DFT results

Within HSE06, trigonal Pr2GeBrCl [P3m1] (remark: 4f levels left out) is found to have a computed least direct gap of 0.77 eV.

cubic In2Rh2O7 [Fd-3m] was studied in HSE06, where its computed least direct gap equals 1.14 eV.

Within r²SCAN+rVV10, tetragonal BaLaSe2F [P4/nmm] is found to have a computed least direct gap of 0.53 eV.

Within HSE06, CH3Cl3Sn [Pnma] is found to have a computed least direct gap of 5.08 eV, a computed band gap with spin-orbit coupling of 5.07 eV and a computed least direct gap with spin-orbit coupling of 5.07 eV.

Within HSE06, Pb2CrO5 [C2/m] is found to have a computed least direct gap of 3.01 eV, a computed band gap with spin-orbit coupling of 2.68 eV and a computed least direct gap with spin-orbit coupling of 3.03 eV. Experimentally, Pb2CrO5 (C2/m) has a band gap of 2.2 eV (film, spectral photoconductivity).

tetragonal Li6RuN4 [P4_2/nmc] was studied in HSE06, where its computed least direct gap equals 1.48 eV.

Within HSE06, orthorhombic Ba4PdTaO8 [Cmmm] is found to have a computed least direct gap of 2.56 eV.

Ba2CuSi2O7 [P-421m] was studied in HSE06, where its computed least direct gap equals 3.93 eV.

monoclinic Rb3Ca2US6 [C2/m] was studied in r²SCAN+rVV10, where its computed least direct gap equals 1.48 eV and its computed band gap with spin-orbit coupling equals 1.25 eV.

Within HSE06, cubic LiTl3F6 [Fm-3m] is found to have a computed least direct gap of 4.31 eV, a computed band gap with spin-orbit coupling of 4.26 eV and a computed least direct gap with spin-orbit coupling of 4.26 eV.

Within HSE06, monoclinic LiCaTiF6 [Cc] is found to have a computed least direct gap of 3.39 eV.

Within r²SCAN+U, triclinic CuCo2(AsO4)2 [P-1] is found to have a computed least direct gap of 1.91 eV.

Within HSE06, Ba6Co5O15 [P1] is found to have a computed least direct gap of 2.56 eV.

tetragonal Na2SrUTe4 [I-4m2] was studied in HSE06, where its computed least direct gap equals 1.50 eV.

Within HSE06, monoclinic Ba2Zn2P2O [C2/m] is found to have a computed least direct gap of 1.71 eV and a computed band gap with spin-orbit coupling of 1.61 eV.

triclinic C11H12Cl2 [P-1] was studied in HSE06, where its computed least direct gap equals 6.04 eV and its computed band gap with spin-orbit coupling equals 6.01 eV.

Within HSE06, triclinic C12H16N2O12 [P-1] is found to have a computed least direct gap of 4.51 eV and a computed band gap with spin-orbit coupling of 4.45 eV.

Within HSE06, orthorhombic Ca5GeSb2 [Pnma] is found to have a computed least direct gap of 0.65 eV, a computed band gap with spin-orbit coupling of 0.60 eV and a computed least direct gap with spin-orbit coupling of 0.60 eV.

Within HSE06, tetragonal Li2MgHfO4 [I-4m2] is found to have a computed least direct gap of 5.46 eV, a computed band gap with spin-orbit coupling of 5.25 eV and a computed least direct gap with spin-orbit coupling of 5.43 eV.

Within HSE06, monoclinic AuScTe2 [P2_1/c] is found to have a computed least direct gap of 1.13 eV, a computed band gap with spin-orbit coupling of 0.97 eV and a computed least direct gap with spin-orbit coupling of 0.97 eV.

Within HSE06, rhombohedral BaCaRu2O8 [R-3] is found to have a computed least direct gap of 2.56 eV.

Within r2SCAN, orthorhombic Ra(OH)Cl [Pnma] is found to have a computed least direct gap of 5.41 eV and a computed band gap with spin-orbit coupling of 5.27 eV.

cubic Li6CaCl8 [Fm-3m] was studied in r2SCAN, where its computed least direct gap equals 6.87 eV.

rhombohedral tin niobate [R3m] was studied in HSE06, where its computed least direct gap equals 3.17 eV, its computed band gap with spin-orbit coupling equals 3.13 eV and its computed least direct gap with spin-orbit coupling equals 3.15 eV. Experiment gives SnNb2O6 (C2/c) a band gap of 2.4 eV.

Within HSE06, trigonal SnB2O3F2 [P31m] is found to have a computed least direct gap of 5.96 eV, a computed band gap with spin-orbit coupling of 5.71 eV and a computed least direct gap with spin-orbit coupling of 5.91 eV. Experiment gives it a band gap of 5.1 eV (powder, UV-vis reflectance).

orthorhombic K2ZrTiO5 [Cmc2_1] was studied in HSE06, where its computed least direct gap equals 5.32 eV and its computed band gap with spin-orbit coupling equals 5.31 eV.

Within r2SCAN, BaInF6 [P2/c] is found to have a computed least direct gap of 1.44 eV.

tetragonal K2MgZnF6 [P4/mmm] was studied in HSE06, where its computed least direct gap equals 8.21 eV and its computed band gap with spin-orbit coupling equals 7.64 eV.

monoclinic Na5LiBr6 [C2/m] was studied in r²SCAN+rVV10, where its computed least direct gap equals 5.07 eV.

Within HSE06, triclinic CaFe(NO)(CN)5·4H2O [P-1] is found to have a computed least direct gap of 4.12 eV and a computed band gap with spin-orbit coupling of 4.12 eV.

monoclinic RbKRu2S4 [C2] was studied in HSE06, where its computed least direct gap equals 1.05 eV.

Within HSE06, rhombohedral silver(I) phosphate [R3c] is found to have a computed least direct gap of 2.18 eV and a computed band gap with spin-orbit coupling of 2.01 eV.